{"compound": "monoclinic FrCs3H4O4", "space_group": "Cm", "method": "PET-MAD-S 1.6 (machine-learned potential)", "cell volume per atom [Å3/atom]": 19}
{"compound": "Y9Al3SO2", "space_group": "P-3m1", "system": "+0.75% uniaxial strain along [0001]", "method": "GGA-PBEsol", "cell volume per atom [Å3/atom]": 22}
{"compound": "orthorhombic Sr3PbH2", "space_group": "Cmcm", "method": "r2SCAN+rVV10", "cell volume per atom [Å3/atom]": 27}
{"compound": "cubic CrMn2Co", "space_group": "Fm-3m", "system": "(110)-plane biaxial strain: +1.6%", "method": "MEAM (force field)", "cell volume per atom [Å3/atom]": 12}
{"compound": "Sr2ScO3F", "space_group": "P4/nmm", "method": "HSE", "cell volume per atom [Å3/atom]": 15}
{"compound": "LuHfN2", "space_group": "R-3m", "method": "GGA-PBEsol", "cell volume per atom [Å3/atom]": 12}
{"compound": "hexagonal Ti3Co3GeSi2", "space_group": "P-6", "method": "SevenNet-0 (machine-learned potential)", "cell volume per atom [Å3/atom]": 13}
{"compound": "monoclinic V9MoW", "space_group": "Cm", "system": "pressurized to 3 GPa", "method": "SG4", "cell volume per atom [Å3/atom]": 13}
{"compound": "tetragonal Fe3Ni5", "space_group": "P4/mmm", "system": "pressurized to 6 GPa", "method": "SevenNet-l3i5 (machine-learned potential)", "cell volume per atom [Å3/atom]": 11}
{"compound": "tetragonal CsRbK2Sr4Bi4", "space_group": "I4mm", "system": "(001)-plane biaxial strain: +1.6%", "method": "r²SCAN", "cell volume per atom [Å3/atom]": 49}
{"compound": "orthorhombic C7H13Cl2N", "space_group": "P212121", "system": "pressurized to 2 GPa", "method": "r2SCAN+D3(BJ)-ATM", "cell volume per atom [Å3/atom]": 8, "experimental value": "C7H13Cl2N (P212121) at ambient pressure: volume = 9.96 Å³/atom (293 K, diffraction)"}
{"compound": "CsCl-type iron monoaluminide", "method": "GGA-PBEsol", "cell volume per atom [Å3/atom]": 12, "experimental value": "volume = 12.32 Å³/atom (diffraction)"}
{"compound": "rhombohedral Li2SiSeO6", "space_group": "R3", "method": "GGA-PBEsol", "cell volume per atom [Å3/atom]": 9}
{"compound": "Ir4AgCu", "space_group": "Amm2", "system": "+1.2% uniaxial strain along [010]", "method": "MACE-MPA-0 (machine-learned potential)", "cell volume per atom [Å3/atom]": 15}
{"compound": "triclinic C26H17F2NO4", "space_group": "P-1", "system": "pressurized to 6 GPa", "method": "r2SCAN+D3(BJ)", "cell volume per atom [Å3/atom]": 8, "experimental value": "C26H17F2NO4 (P-1) at ambient pressure: volume = 10.11 Å³/atom (173 K, diffraction)"}
{"compound": "rhombohedral PdAu2Sn4", "space_group": "R-3m", "method": "PET-OMat-S (machine-learned potential)", "cell volume per atom [Å3/atom]": 24}
{"compound": "tetragonal MgCrRh4Ga2", "space_group": "P4/mmm", "method": "GGA-PBEsol", "cell volume per atom [Å3/atom]": 13}
{"compound": "tetragonal SnSi5C6", "space_group": "P-4m2", "method": "GGA-PBEsol", "cell volume per atom [Å3/atom]": 11}
{"compound": "NiAl2", "space_group": "C2/m", "system": "-1.5% biaxial strain in the (100) plane", "method": "r²SCAN", "cell volume per atom [Å3/atom]": 13}
{"compound": "MgHg2ZnTe4", "space_group": "Pmm2", "system": "-1% uniaxial strain along [001]", "method": "r²SCAN", "cell volume per atom [Å3/atom]": 33}
{"compound": "triclinic C14H10Br4FeS9", "space_group": "P-1", "system": "pressurized to 4 GPa", "method": "BEEF-vdW", "remark": "doubtful: the cell isn't fully relaxed", "cell volume per atom [Å3/atom]": 14, "experimental value": "C14H10Br4FeS9 (P-1) at ambient pressure: volume = 16.32 Å³/atom (296 K, diffraction)"}
{"compound": "monoclinic Sn2Si2SbPAs2", "space_group": "C2", "method": "r²SCAN", "cell volume per atom [Å3/atom]": 25}
{"compound": "rhombohedral Sc3Ag3VTe8", "space_group": "R-3m", "system": "pressurized to 6 GPa", "method": "GGA-PBEsol", "cell volume per atom [Å3/atom]": 24}
{"compound": "cubic Zr4Au4AlGa3", "space_group": "P-43m", "method": "LDA+SOC", "cell volume per atom [Å3/atom]": 20}